How well do first-principles methods describe MgUB2O7 (Pbcm)?

### Volume
| source | value | notes |
|---|---|---|
| DFT (r2SCAN) | 12.87 Å³/atom | calculated |
| expt. | 12.82 Å³/atom | diffraction |

### Density
| source | value | notes |
|---|---|---|
| DFT (r2SCAN) | 4.64 g/cm³ | calculated |
| expt. | 4.7 g/cm³ | orthorhombic, X-ray diffraction |